Simulation summary

According to HSE06, tetragonal NbAg₄ [I4/m, tetragonal] (-3% biaxial strain in the (001) plane, other dimensions held) has a lowest optical phonon at the zone centre (negative if imaginary) of 128.2 cm⁻¹. At the optB88-vdW level, Sc4SeS5 [Pm] (remark: doubtful: it includes the strain energy of another functional's geometry) shows an energy of formation of -2.07 eV/atom. At the SevenNet-l3i5 (machine-learned potential) level, rhombohedral ordered Hg₀.₄Zn₀.₆S [R3m, rhombohedral] shows a bulk modulus of 59 GPa. According to HSE06, tetragonal CsKIn₂Pb₂ [P4mm, tetragonal] (+1.12% shear strain between [100] and [001]) (remark: doubtful) has a density of states within about 0.2 eV of the Fermi level of 0.105 states/eV per atom. At the HSE06 level, monoclinic Na₂LiS₃ [Cm, monoclinic] shows a calculated smallest direct gap of 2.987 eV. According to HSE06, trigonal W₂VSe₄Te₂ [P3m1, trigonal] has a largest spin moment on one atom of 1.309 μB. At the PBEsol level, rhombohedral ordered LaP₀.₅As₀.₅ [R-3m, rhombohedral] (remark: without LO-TO splitting) shows a top optical phonon of 231 cm-1. According to WC, tetragonal BaMgAl [I4/mmm, tetragonal] has a density of states within about 0.2 eV of the Fermi level of 0.716 states/eV per atom. According to r²SCAN, cubic Ca₂ZnGa [Fm-3m, cubic] has a density of 3.677 g/cm³, a mean distance to the nearest neighbour of 3.160 Å, a lattice constant a of 7.299 Å and a mean distance from the Zn site to its 8 nearest neighbours of 3.160 Å. According to rMS-RPBEl, cubic MgCu₄In [F-43m, cubic] has a density of states within about 0.2 eV of the Fermi level of 0.454 states/eV per atom. At the vdW-DF3-opt2 level, tetragonal Ta₄Nb₃V [P4/mmm, tetragonal] shows a density of states within about 0.2 eV of the Fermi level of 1.513 states/eV per atom. In experiments on Ga0.75Al0.25N (alloy, P63mc), the band gap is 3.95 eV (film, 106 nm, 300 K, spectroscopic ellipsometry). At the optPBE-vdW level, rhombohedral ordered Ga₀.₇₅Al₀.₂₅N [R3m, rhombohedral] shows a calculated smallest direct gap of 1.988 eV. According to optB86b-vdW, orthorhombic RuPdSi₂ [Pmc2₁, orthorhombic] has an energy of formation of -0.58 eV/atom. When unstrained Cu (Fm-3m) is measured, the volume is 11.81 Å³/atom (diffraction). At the PBEsol level, fcc copper (-1% uniaxial strain along [001]) shows a volume of 11.3 Å³/atom. Experimentally, InP (zinc blende (B3), F-43m) has a highest zone-centre phonon of 306.9 cm⁻¹ (confocal micro-Raman). According to LDA, tetragonal InP (indium(III) phosphide) [P4₂/mnm, tetragonal] (remark: without LO-TO splitting) has a top optical phonon of 353 cm-1. At the PET-OMat-S (machine-learned potential) level, trigonal Ga₄P₂AsSb [P3m1, trigonal] (on the lattice of Al4P2AsSb) (remark: without LO-TO splitting) shows a top optical phonon of 340 cm-1. According to HSE06, ZnNiO2 [Pmmm] has a calculated band gap of 3.19 eV. At the vdW-DF level, cubic Rb₂PbZnF₆ [Fm-3m, cubic] shows a mean electron mass of 0.68 m_e. At the PBEsol level, trigonal Ta₂V₂CN [P-3m1, trigonal] shows a density of states within about 0.2 eV of the Fermi level of 0.467 states/eV per atom, a shear modulus (Hill average) of 127.1 GPa, a Young's modulus (Hill average) of 326.7 GPa, an elastic constant C11 of 465.3 GPa, an elastic constant C12 of 152.3 GPa and an elastic constant C13 of 147.1 GPa. Experiment gives unstrained PdTe (P63/mmc) a band gap of 0 eV (a metal, no gap). At the HISS level, kotulskite (PdTe) [P63/mmc] (-1.5% uniaxial strain along [0001]) shows a calculated band gap of 0.00 eV. According to PET-OMat-S (machine-learned potential), orthorhombic Y₂Ni₂Ga [Immm, orthorhombic] (+1.5% biaxial strain in the (001) plane) has an energy relative to the unstrained cell of 3.070 meV/atom and a mean in-plane stress, positive in tension of 1.696 GPa. According to PET-OMat-S (machine-learned potential), InGaNBi [Pmn21] (on the lattice of InGaNSb) has a lowest optical phonon at the zone centre (negative if imaginary) of 33.36 cm⁻¹. According to BEEF-vdW, tetragonal Na₂AgAsO₄ [I-4, tetragonal] has a volume of 14.9 Å³/atom. At the SevenNet-l3i5 (machine-learned potential) level, Ru4Al3In9 [P1] (-1.2% biaxial strain in the (001) plane) shows an energy relative to the unstrained cell of 2.265 meV/atom and a mean in-plane stress, positive in tension of -1.428 GPa.